First-principles data

With DFT-r2SCAN, we obtain for Ga3Al2P2Sb3 (R3m) (-0.5% biaxial strain in the (0001) plane) (remark: without LO-TO splitting) a maximum zone-center phonon frequency (no LO-TO splitting) of 387 cm^-1.
With DFT-PBEsol, we obtain for C₃Mo₃NbTa₂ (P3m1) (remark: without LO-TO splitting) a maximum zone-center phonon frequency (no LO-TO splitting) of 667 cm^-1.
Calculations on CaCuLaPt (Amm2) with DFT-HSE06 (remark: without LO-TO splitting) yield a maximum zone-center phonon frequency (no LO-TO splitting) of 175 cm^-1.
Calculations on CsInC2S6 (R-3) with DFT-PBEsol (remark: without LO-TO splitting) yield a maximum zone-center phonon frequency (no LO-TO splitting) of 904 cm^-1.
With rVV10, we obtain for S₂Sb₂SnTe₂ (R3m) (uniaxially strained by +2.4% along [1-100]) (remark: without LO-TO splitting) a maximum zone-center phonon frequency (no LO-TO splitting) of 221 cm^-1.
Calculations on ordered RbNa₀.₅Li₀.₅Te (P-4m2) with PET-OMat-S (machine-learned potential) (remark: without LO-TO splitting) yield a maximum zone-center phonon frequency (no LO-TO splitting) of 246 cm^-1.
With DFT (LDA), we obtain for SnHgSe2 (R3m) (remark: without LO-TO splitting) a maximum zone-center phonon frequency (no LO-TO splitting) of 208 cm^-1.
Calculations on Br₄FrK₃ (Cmmm) (at the lattice parameters of FrRb₃Br₄) with DFT-HSE06 (remark: without LO-TO splitting) yield a maximum zone-center phonon frequency (no LO-TO splitting) of 107 cm^-1.
With DFT-PBEsol, we obtain for chalcopyrite AgGaSe2 (I-42d) (remark: without LO-TO splitting) a maximum zone-center phonon frequency (no LO-TO splitting) of 237 cm^-1. In experiments on it, the highest zone-centre phonon is 252 cm⁻¹ (by infrared spectroscopy).
Calculations on rhombohedral Bi2Se3 (R-3m) (+2.4% uniaxial strain along [11-20]) with DFT (LDA) (remark: without LO-TO splitting) yield a maximum zone-center phonon frequency (no LO-TO splitting) of 177 cm^-1. In experiments on unstrained Bi2Se3 (rhombohedral, R-3m), the highest zone-centre phonon is 174 cm⁻¹ (Raman spectroscopy).
Calculations on Ca2BiBr (R-3m) (+2% uniaxial strain along [0001]) with DFT-HSE06 (remark: without LO-TO splitting) yield a maximum zone-center phonon frequency (no LO-TO splitting) of 200 cm^-1.
Calculations on Ga3AlPSb3 (Cm) (+2% biaxial strain in the (010) plane, other dimensions held) with DFT-r2SCAN (remark: without LO-TO splitting) yield a maximum zone-center phonon frequency (no LO-TO splitting) of 362 cm^-1.
With DFT-PBEsol, we obtain for AsB₃PSb (P3m1) (external pressure of 2 GPa) (remark: without LO-TO splitting) a maximum zone-center phonon frequency (no LO-TO splitting) of 791 cm^-1.
Calculations on BiO₆PbPt (P312) with SevenNet-0 (machine-learned potential) (remark: without LO-TO splitting) yield a maximum zone-center phonon frequency (no LO-TO splitting) of 519 cm^-1.
With MACE-MPA-0 (machine-learned potential), we obtain for Ba₃Bi₂Ca₃H₃Sb (R32) (external pressure of 4 GPa) (remark: without LO-TO splitting) a maximum zone-center phonon frequency (no LO-TO splitting) of 906 cm^-1.
With DFT-PBEsol, we obtain for NiGaGe (P4/nmm) (remark: without LO-TO splitting) a maximum zone-center phonon frequency (no LO-TO splitting) of 265 cm^-1.
Calculations on Mn2B (I4/mcm) (+1% biaxial strain in the (100) plane) with DFT-r2SCAN (remark: without LO-TO splitting) yield a maximum zone-center phonon frequency (no LO-TO splitting) of 631 cm^-1.
With DFT-PBEsol, we obtain for Hf₂Hg₃In₆La (C2/m) (remark: without LO-TO splitting) a maximum zone-center phonon frequency (no LO-TO splitting) of 186 cm^-1.
Calculations on AlCl₅H₂ (P1) with PET-OMAD-S+D3(BJ) (machine-learned potential) (remark: without LO-TO splitting) yield a maximum zone-center phonon frequency (no LO-TO splitting) of 2566 cm^-1.
Calculations on ordered Rb₀.₅K₂.₅P (P3m1) (biaxially strained by +0.75% in the (0001) plane) with DFT-HSE06 (remark: without LO-TO splitting) yield a maximum zone-center phonon frequency (no LO-TO splitting) of 174 cm^-1.
Calculations on Cu₂I₄Zn (I-42m) with r2SCAN+D3(BJ)-ATM (remark: without LO-TO splitting) yield a maximum zone-center phonon frequency (no LO-TO splitting) of 175 cm^-1.
With DFT-r2SCAN, we obtain for Ag₃Nb₄ (P6/mmm) (remark: without LO-TO splitting) a maximum zone-center phonon frequency (no LO-TO splitting) of 298 cm^-1.
With N12, we obtain for ordered Hg₀.₂₅Zn₀.₇₅Se₀.₅Te₀.₅ (P3m1) (remark: without LO-TO splitting) a maximum zone-center phonon frequency (no LO-TO splitting) of 217 cm^-1.
With DFT-HSE06, we obtain for CuTaTi (P4/nmm) (external pressure of 3 GPa) (remark: without LO-TO splitting) a maximum zone-center phonon frequency (no LO-TO splitting) of 264 cm^-1.
With HISS, we obtain for CV₂ (P-3m1) (uniaxially strained by +2.4% along [11-20]) (remark: doubtful: the cells may differ in a second way, such as a distortion that only some of them made, so their differences needn't come from the stated change; without LO-TO splitting) a maximum zone-center phonon frequency (no LO-TO splitting) of 761 cm^-1.
Calculations on InSc₇ (Fm-3m) with DFT (LDA) (remark: without LO-TO splitting) yield a maximum zone-center phonon frequency (no LO-TO splitting) of 230 cm^-1.
Calculations on Ce2Rh (R-3m) with SevenNet-0 (machine-learned potential) (remark: doubtful: it relaxed to a cell whose proportions differ from the given one's by over 8%; without LO-TO splitting) yield a maximum zone-center phonon frequency (no LO-TO splitting) of 85 cm^-1.
With PET-OMat-S (machine-learned potential), we obtain for tetragonal silicon disulfide (remark: without LO-TO splitting) a maximum zone-center phonon frequency (no LO-TO splitting) of 528 cm^-1. In the lab, SiS2 (bulk chain structure of edge-sharing tetrahedra, Ibam) shows a highest zone-centre phonon of 630 cm⁻¹ (Raman).
Calculations on mazorite (Ba₃O₈P₂) with DFT-PBEsol (remark: without LO-TO splitting) yield a maximum zone-center phonon frequency (no LO-TO splitting) of 1021 cm^-1. Measurements on it find a highest zone-centre phonon of 1043 cm⁻¹ (powder, Raman).
With PET-OMAD-S (machine-learned potential), we obtain for ordered Hg₀.₇₅Zn₀.₂₅Se₀.₅Te₀.₅ (Amm2) (at the lattice parameters of Cd₃ZnSe₂Te₂) (remark: without LO-TO splitting) a maximum zone-center phonon frequency (no LO-TO splitting) of 176 cm^-1.
Calculations on Al₆As₅Sb (C222) with DFT-r2SCAN (remark: without LO-TO splitting) yield a maximum zone-center phonon frequency (no LO-TO splitting) of 386 cm^-1.
Calculations on Ge₂NiPtTi₂ (P-4m2) with DFT-PBEsol (remark: without LO-TO splitting) yield a maximum zone-center phonon frequency (no LO-TO splitting) of 295 cm^-1.